perovskite-type GdRh3B; r2SCAN+rVV10; largest atomic moment: 7.05 μB; magnetisation: 1.02 T; size of the spin polarisation at Fermi level: 11 %; lead of parallel spins over the best other order: 15 meV per magnetic atom; vs measured: saturation moment per atom = 1.384 μB (cubic perovskite, powder, in a saturating field, SQUID magnetometry)
YMg6Zr (#123); r2SCAN+rVV10; largest atomic moment: 1.15 μB; magnetisation: 0.00 T; size of the spin polarisation at Fermi level: 0.00 %
Ni5Pt4 (I4/mmm); r2SCAN+rVV10; largest atomic moment: 1.02 μB; magnetisation: 0.60 T; size of the spin polarisation at Fermi level: 75 %; lead of parallel spins over the best other order: 43 meV per magnetic atom
L10 FePd; r²SCAN; largest atomic moment: 3.27 μB; magnetisation: 1.48 T; size of the spin polarisation at Fermi level: 59 %; lead of parallel spins over the best other order: 87 meV per magnetic atom; vs measured: ordered moment = 3.01 μB (for Fe, extrapolated from room temperature to 0 K, by neutron diffraction); FePd (L1_0, P4/mmm): saturation magnetisation = 1.4 T